Simulation summary

1. Na2TlFeO4 [P2/m]: PBEsol+DMFT largest long-lived d-shell local moment in the paramagnetic state 4.747 μB, max. instantaneous d moment 4.769 μB
2. Cu2ZnI4 [I-42m]: HSE06 hybrid DFT calculated band-gap energy 3.07 eV [lab value: Cu2ZnI4 (I-42m): band gap 3.1 eV (film, optical absorption)]
3. FeSi-type RuSi, molybdenum-on-ruthenium substitution, 1/16 substitution: r2SCAN meta-GGA cell length a 4.717 Å, ⟨dNN⟩ (dopant site, 13-fold coordination) 2.714 Å, change in cell volume per atom 0.549 %
4. IrPt3Sb8 [R-3], neutral interstitial helium, periodic cell with 24 atoms: rMS-RPBEl DOS within ~0.4 eV of EF 0.362 states/eV per atom
5. BaLaNiRuO6 [I-4], (100) surface, 5.5-Å-thick slab: r2SCAN+rVV10 (remark: doubtful: the run may have ended in a false, metastable or unconverged electronic or spin state) ionization potential (IP) 4.76 eV
6. W [Im-3m]: SG4 DOS within ~0.4 eV of EF 0.471 states/eV per atom, VRH shear modulus G 159.2 GPa, Young's modulus (Voigt–Reuss–Hill average) 410.9 GPa, second-order elastic constant C11 548.5 GPa, second-order elastic constant C12 216.5 GPa, second-order elastic constant C44 154.8 GPa [lab value: shear modulus 160.6 GPa (293 K), Young's modulus 410 GPa (bcc), C11 501 GPa (bcc), C12 206 GPa (single crystal), C44 151 GPa (bcc, single crystal, 298 K)]
7. Ta4V3 [P6/mmm], neutral vanadium antisite on the tantalum site (14-fold site), periodic cell with 28 atoms: r2SCAN meta-GGA DOS within ~0.4 eV of EF 0.998 states/eV per atom
8. NbMoNi2Al4 [P-4m2]: vdW-DF2 DOS within ~0.4 eV of EF 0.846 states/eV per atom
9. MgIn2SeSTe2 [P1]: r2SCAN meta-GGA bulk modulus 28 GPa
10. TiWB2 [Pmc21]: r2SCAN+SOC DOS within ~0.4 eV of EF 0.197 states/eV per atom
11. JBW zeolite SiO2, nitrogen-on-oxygen substitution (site 2 of 4), 1/24 substitution: evGW@r2SCAN calculated E_LUMO − E_HOMO 6.076 eV
12. AuSn5P4 [I4/mmm], (100) surface, 5.9-Å-thick slab: HSEsol (remark: doubtful: it includes the strain energy of another functional's geometry) γ_surf 0.76 J m-2
13. Al5P3As2, slab cut parallel to the (010) plane, roughly 8 Å in thickness, a {110} face of the cubic parent, outermost arsenic substituted with nitrogen: HISS ionization potential (IP) 5.93 eV
14. BaAu2Bi4 [P42/mnm], magnesium-on-bismuth substitution, 12.5% Mg-doped: r2SCAN meta-GGA cell length c 4.670 Å, ⟨dNN⟩ (dopant site, 4-fold coordination) 2.901 Å, change in cell volume per atom -2.463 %
15. CrZnSF5 [P1]: HISS calculated widest band gap in the vicinity of the Fermi level 3.538 eV, calculated E_LUMO − E_HOMO 3.538 eV, largest on-site spin moment 2.581 μB
16. MgZnMo2N4 [P-3m1], neutral nitrogen vacancy defect (next to 3 Mg and 3 Mo), periodic cell with 32 atoms: r2SCAN meta-GGA mean outward NN displacement Δr around the defect 0.026 Å, maximum host-atom displacement Δr_max 0.038 Å
17. KPtO6I [P312]: MACE-MPA-0 (machine-learned potential) bulk modulus 47 GPa
18. W3GaAl3Ge2 [C2], (001) surface, 6.7 Å film: r2SCAN meta-GGA γ_surf 2.15 J m-2
19. Sc3Rh2In3 [P-62m], silver-on-rhodium substitution, 1/6 substitution: r2SCAN+SOC DOS within ~0.4 eV of EF 0.557 states/eV per atom
20. Au3GaSn [P21/m], (010) surface, 8.4-Å-thick slab: HSE12s+SOC DOS within ~0.2 eV of EF 0.319 states/eV per atom
21. Sr4Au4BiSb [P4/m]: SOGGA average volume per atom 26.8 Å^3/atom
22. HfNb2Mo8 [C2/m], (100) surface, 7.8 Å film: r2SCAN meta-GGA DOS within ~0.2 eV of EF 0.926 states/eV per atom
23. Pd15AgSn4 [P4/mmm], neutral Pd vacancy (site 4 of 6), 40-atom cell: r2SCAN meta-GGA mean outward NN displacement Δr around the defect -0.040 Å, maximum host-atom displacement Δr_max 0.071 Å
24. As2S2Se [P21/c], 2D sheet, 2 monolayers: HSE06+D3 ionization potential (IP) 6.21 eV